First-principles data

| formula | space group | case | method | result | observed |
|---|---|---|---|---|---|
| orthorhombic Cs2CuNbSe4 | No. 70 | - | HSE06 | calculated Eg^dir 2.91 eV; calculated fundamental gap including spin–orbit effects 2.50 eV | - |
| tetragonal AgCuZnSnTe4 | No. 82 | - | HSE06 | calculated Eg^dir 0.75 eV; calculated fundamental gap including spin–orbit effects 0.50 eV; E_hull (compound itself excluded from the hull) 7 meV atom⁻¹ | - |
| Sb2F7 | P21/m | - | HSE06 | calculated Eg^dir 5.40 eV | - |
| hexagonal AgCuGa2O4 | No. 187 | - | HSE06 | calculated Eg^dir 3.01 eV | - |
| triclinic Cs2PbO2 | No. 2 | - | HSE06 | calculated Eg^dir 2.70 eV | - |
| CaCd4S5 | P3m1 | - | HSE06 | calculated Eg^dir 2.30 eV; calculated fundamental gap including spin–orbit effects 2.28 eV | - |
| tetragonal K2MgF4 | No. 139 | - | HSE06 | calculated Eg^dir 9.10 eV | - |
| orthorhombic Ge2TeSe | No. 26 | - | HSE06 | calculated Eg^dir 1.19 eV | - |
| soda niter (sodium nitrate) | - | - | HSE06 | calculated Eg^dir 5.48 eV | - |
| cubic hafnium oxide | No. 215 | spin polarisation off | r2SCAN0 | calculated Eg^dir 7.26 eV; ρ 10.79 g/cm³ | HfO2 (phase not stated): smallest direct gap 5.9 eV, density 10.2 g/cm³ |
| orthorhombic lanthanum selenite | No. 62 | - | HSE06 | calculated Eg^dir 5.11 eV; calculated fundamental gap including spin–orbit effects 5.05 eV | - |
| tetragonal ZnBeGe2N4 | No. 82 | - | HSE06 | calculated Eg^dir 3.86 eV | - |
| monoclinic ScAs5 | No. 11 | - | HSE06 | calculated Eg^dir 0.70 eV; calculated fundamental gap including spin–orbit effects 0.34 eV | - |
| Ag2Zn(CO3)2 | R-3 | - | HSE06 | calculated Eg^dir 3.55 eV; calculated fundamental gap including spin–orbit effects 3.12 eV | - |
| tetragonal magnesium cyanamide | No. 122 | - | HSE06 | calculated Eg^dir 5.78 eV | - |
| monoclinic strontium zinc tungstate | - | - | HSE06 | calculated Eg^dir 4.87 eV; ρ 6.91 g/cm³; E_hull (compound itself excluded from the hull) 0 meV atom⁻¹ | - |
| SrIn2Se2S2 | Fddd | - | HSE06 | calculated Eg^dir 2.87 eV; calculated fundamental gap including spin–orbit effects 2.78 eV | - |
| triclinic Mn2CrO5 | No. 2 | - | HSE06 | calculated Eg^dir 2.01 eV; ρ 5.07 g/cm³; E_hull (compound itself excluded from the hull) 42 meV atom⁻¹ | - |
| Ba7B4S13 | C2/c | - | HSE06 | calculated Eg^dir 3.41 eV | - |
| monoclinic GaAl2N3 | No. 8 | - | HSE06 | calculated Eg^dir 4.72 eV | GaAl2N3 (alloy, P63mc): band gap 4.87 eV (film, optical transmittance and reflectance) |
| BiNi2ScO6 | R3 | - | r2SCAN | calculated Eg^dir 0.85 eV | - |
| ZnGeAsP | I212121 | - | HSE06 | calculated Eg^dir 1.68 eV; calculated fundamental gap including spin–orbit effects 1.59 eV | - |
| ScInTe3 | R3m | - | HSE06 | calculated Eg^dir 1.41 eV; calculated fundamental gap including spin–orbit effects 0.90 eV | - |
| monoclinic Hg2CdTe3 | No. 9 | - | HSE06 | calculated Eg^dir 0.41 eV; calculated fundamental gap including spin–orbit effects 0.11 eV | - |
| triclinic Pb2S5 | No. 1 | - | HSE06 | calculated Eg^dir 1.67 eV | - |
| tetragonal Mg5SeS4 | No. 139 | - | HSE06 | calculated Eg^dir 3.68 eV; calculated fundamental gap including spin–orbit effects 3.45 eV | - |
| SrAl2Se4 | Cccm | - | HSE06 | calculated Eg^dir 4.07 eV; calculated fundamental gap including spin–orbit effects 3.99 eV | - |
| trigonal sodium selenite | No. 147 | - | r2SCAN+rVV10 | calculated Eg^dir 4.89 eV | - |
| orthorhombic RhGeTe | No. 61 | - | HSE06 | calculated Eg^dir 0.81 eV; calculated fundamental gap including spin–orbit effects 0.65 eV | - |
| monoclinic NpTaO4 | No. 15 | - | HSE06 | calculated Eg^dir 2.23 eV | - |
| rhombohedral Sc3InS6 | No. 146 | - | HSE06 | calculated Eg^dir 2.83 eV; calculated fundamental gap including spin–orbit effects 2.37 eV | - |
| hexagonal Ga2TeS | No. 187 | - | HSE06 | calculated Eg^dir 0.67 eV; calculated fundamental gap including spin–orbit effects 0.33 eV | - |